C18F16 (P-1): theory against experiment

Volume. Measurements give 13.07 Å³/atom (293 K, diffraction). Calculations give 11.83 Å³/atom with r2SCAN+rVV10.